{"formula": "HfGeO₄", "sg": "No. 65", "xc": "GW (G₀W₀@PBEsol)", "computed minimum direct energy gap [eV]": 3.435}
{"formula": "rock salt CsBr", "case": "-3% isotropic strain within the (001) plane", "xc": "PBE+D4", "computed minimum direct energy gap [eV]": 4.457, "experiment": "unstrained CsBr (CsCl type, Pm-3m): band gap 7.3 eV (mostly low-temperature values)"}
{"formula": "ordered Mg₀.₂₅Zn₀.₇₅S₀.₅Se₀.₅", "sg": "No. 156", "case": "at 8 gigapascals", "xc": "HSE06@PBE", "computed minimum direct energy gap [eV]": 3.309}
{"formula": "NaLaZn₂Cd₂P₄", "sg": "No. 6", "case": "+3% [010] uniaxial strain, lateral dimensions fixed", "xc": "HSE06@PBE", "computed minimum direct energy gap [eV]": 1.176}
{"formula": "ordered Sn₀.₂₅Ge₀.₂₅Si₀.₅O₂", "sg": "No. 6", "xc": "HSE06@PBE", "computed minimum direct energy gap [eV]": 3.841}
{"formula": "CdSn₃O₄", "sg": "No. 99", "case": "lattice parameters set to MgSn₃O₄ values", "xc": "HSE06@PBE", "computed minimum direct energy gap [eV]": 1.667}
{"formula": "rutile HfO₂", "xc": "GGA-PBEsol", "computed minimum direct energy gap [eV]": 3.958, "experiment": "HfO2 (monoclinic, P21/c): smallest direct gap 5.61 eV (powder, 300 K, diffuse reflectance)"}
{"formula": "GeSb₂Te₄", "case": "two-dimensional structure", "xc": "GGA-PBEsol", "computed minimum direct energy gap [eV]": 0.539}
{"formula": "SnSi₅C₆", "sg": "No. 156", "case": "uniaxial strain ε = -3% along [0001]", "xc": "GFN1-xTB (tight binding)", "computed minimum direct energy gap [eV]": 2.749}
{"formula": "YCl₃", "sg": "No. 176", "case": "at 1 gigapascals", "xc": "HSE06@PBE", "computed minimum direct energy gap [eV]": 5.540}
{"formula": "high-pressure clinoenstatite (MgSiO₃)", "xc": "LDA+U", "computed minimum direct energy gap [eV]": 4.711, "experiment": "MgSiO3 (enstatite, Pbca): band gap 8.8 eV (300 K, normal-incidence specular reflectance)"}
{"formula": "Te4Se5", "sg": "P1", "case": "-1.5% biaxial strain in the (100) plane", "xc": "HSEsol", "computed minimum direct energy gap [eV]": 0.538}
{"formula": "NaLaHfTiO₆", "sg": "No. 216", "xc": "HSE06", "computed minimum direct energy gap [eV]": 3.901}
{"formula": "AsSbSeTe₂", "case": "two-dimensional structure", "xc": "HSE06", "computed minimum direct energy gap [eV]": 1.071}
{"formula": "AlB₂N₃", "sg": "No. 42", "case": "at 1 gigapascals", "xc": "PBE0@PBE", "computed minimum direct energy gap [eV]": 5.587}
{"formula": "CaMg₂Bi₂", "sg": "No. 164", "case": "uniaxial strain ε = -1% along [11̄00]", "xc": "GW (G₀W₀@PBEsol)", "computed minimum direct energy gap [eV]": 1.085}
{"formula": "In₄GaAlN₆", "sg": "No. 156", "xc": "GGA-PBE", "remark": "doubtful: the gap is so narrow that the bands may be crossed or inverted", "computed minimum direct energy gap [eV]": 0.079}
{"formula": "ordered Mg₀.₅Zn₀.₅O", "sg": "No. 160", "xc": "RPBE", "computed minimum direct energy gap [eV]": 1.657, "experiment": "Mg0.5Zn0.5O (alloy, P63mc): band gap 4.5 eV (film)"}
{"formula": "K₃TaNb₂O₉", "sg": "No. 38", "case": "+4.5% isotropic strain within the (100) plane", "xc": "mBJ", "computed minimum direct energy gap [eV]": 3.854}
{"formula": "ordered In₀.₅Ga₀.₅S", "case": "two-dimensional structure", "xc": "HSEsol", "computed minimum direct energy gap [eV]": 2.742}
{"formula": "NaLi₂F₃", "sg": "No. 71", "case": "at 6 gigapascals", "xc": "GW (G₀W₀@PBE)", "computed minimum direct energy gap [eV]": 12.53}
{"formula": "marcasite FeS₂", "sg": "No. 58", "xc": "r²SCAN", "computed minimum direct energy gap [eV]": 1.670}
{"formula": "ordered Hg₀.₂₅Cd₀.₇₅S", "sg": "No. 8", "case": "lattice parameters set to HgZn₃S₄ values", "xc": "GGA-PBE", "computed minimum direct energy gap [eV]": 0.825}
{"formula": "ordered Cd₀.₅Zn₀.₅S₀.₅Se₀.₅", "sg": "No. 156", "xc": "GW (G₀W₀@PBE)", "computed minimum direct energy gap [eV]": 1.437, "experiment": "Cd0.5Zn0.5S0.5Se0.5 (wurtzite, P63mc): band gap 2.45 eV (film, 300 K, optical transmission)"}
{"formula": "ordered Al₁.₅Ga₀.₅O₃", "sg": "No. 146", "xc": "GGA-PBEsol", "computed minimum direct energy gap [eV]": 4.559, "experiment": "Al1.5Ga0.5O3 (alloy, R-3c): band gap 7.88 eV (film, XPS energy-loss onset)"}
{"formula": "Ba₂WO₅", "sg": "No. 62", "xc": "HSE06@PBE", "computed minimum direct energy gap [eV]": 4.531, "experiment": "band gap 3.9 eV (powder, UV-vis diffuse reflectance)"}
{"formula": "ZnHfF₆", "sg": "No. 225", "case": "-3.6% isotropic strain within the (110) plane", "xc": "r²SCAN", "computed minimum direct energy gap [eV]": 7.306}
{"formula": "α-GeTe", "case": "+1.6% biaxial strain in (0001), no Poisson relaxation", "xc": "GGA-PBEsol", "computed minimum direct energy gap [eV]": 0.590}
{"formula": "BeY₂As₂Te", "sg": "No. 187", "case": "lattice parameters set to BeLa₂As₂Te values", "xc": "HSE06", "computed minimum direct energy gap [eV]": 2.233}
{"formula": "GeSe", "case": "two-dimensional structure, -1.5% in-plane biaxial strain", "xc": "HSE06@PBE", "computed minimum direct energy gap [eV]": 1.069}
{"formula": "Ba₂HfO₄", "sg": "No. 139", "xc": "HSE06@PBE", "computed minimum direct energy gap [eV]": 5.174}
{"formula": "Sn2Ge2SSe3", "sg": "Pm", "case": "at 2 GPa", "xc": "rev-vdW-DF2", "computed minimum direct energy gap [eV]": 0.746}